PBEsol run on ScHfMo2Ga2 [Amm2, No. 38], +3% [010] uniaxial strain finished: atomic volume = 17.4 Å³ per atom
r2SCAN run on Au4In7Bi [Amm2, No. 38], under biaxial strain of +2.4% in the (100) plane finished: atomic volume = 25.0 Å³ per atom
PBEsol run on GeSi4C5 [I-4], -1% uniaxial strain along [110] finished: atomic volume = 10.6 Å³ per atom
PET-OMat-S (machine-learned potential) run on Sr2PH [P3m1] finished: atomic volume = 29.9 Å³ per atom
MACE-MPA-0 (machine-learned potential) run on ε-FeSi-type NiSi finished: atomic volume = 11.2 Å³ per atom; vs measured: NiSi (Pnma): volume = 12.15 Å³/atom (diffraction)
MACE-MPA-0 (machine-learned potential) run on ordered W0.5Mo0.5Al5 [P312, No. 149] finished: atomic volume = 15.1 Å³ per atom
PBE run on TaVO5 [Pm, No. 6], at 6 gigapascals finished: atomic volume = 12.0 Å³ per atom; vs measured: TaVO5 (Pnma) at ambient pressure: volume = 16.19 Å³/atom (diffraction)
PBEsol run on HfZr2MoB8 [Pmmm, No. 47] finished: atomic volume = 9.6 Å³ per atom
PBE run on OsSe2 [Pnnm, No. 58] finished: atomic volume = 18.8 Å³ per atom; vs measured: OsSe2 (Pa-3): volume = 17.52 Å³/atom (diffraction)
PBEsol run on CdSSe4 [Pmn21, No. 31] finished: atomic volume = 32.6 Å³ per atom
PET-OMat-S (machine-learned potential) run on Ga2InN3 [P63mc, No. 186] finished: atomic volume = 13.2 Å³ per atom
PET-OMAD-S (machine-learned potential) run on ordered AlP0.875As0.125 [Cm, No. 8], under biaxial strain of -1% in the (010) plane finished: atomic volume = 21.0 Å³ per atom